DFT (r2SCAN) gives TiSnO4 (space group P2/c, #13) a volume per atom of 11.0 Å^3/atom.

DFT (PBE) gives B1 PbSe a volume per atom of 30.0 Å^3/atom. When PbSe (Fm-3m) is measured, the volume is 28.45 Å³/atom (120 K, diffraction).

rev-vdW-DF2 gives N3S4Cl (space group Fmm2, #42) a volume per atom of 20.5 Å^3/atom.

r2SCAN+U+rVV10 predicts that MnTiI2Cl2 (space group P-3m1, #164) has a volume per atom of 28.5 Å^3/atom.

r2SCAN+U+rVV10 gives SrNi2(PO4)2·2H2O (space group C2/m, #12) a volume per atom of 9.4 Å^3/atom. Measurements on SrNi2(PO4)2·2H2O (C2/m) find a volume of 9.52 Å³/atom (296 K, diffraction).

DFT (r2SCAN) predicts that NbSi2N4 (space group R3m, #160) has a volume per atom of 11.0 Å^3/atom.

DFT (r2SCAN) gives MgTiH4 (space group R-3m) a volume per atom of 7.7 Å^3/atom.

HSEsol predicts that Ba2ThSnO6 (space group R-3) has a volume per atom of 15.7 Å^3/atom.

DFT (PBE) predicts that ReGa2Ge (space group P42nm, #102) has a volume per atom of 18.7 Å^3/atom.

DFT (r2SCAN) predicts that delafossite CuRhO2 has a volume per atom of 11.7 Å^3/atom. Experiment gives it a volume of 11.71 Å³/atom (diffraction).

DFT (r2SCAN) predicts that RbC2O4F (space group Pmc21, #26) has a volume per atom of 17.7 Å^3/atom.

DFT (r2SCAN) gives Sc3Pd3SbAs2 (space group P-62m, #189) a volume per atom of 18.1 Å^3/atom.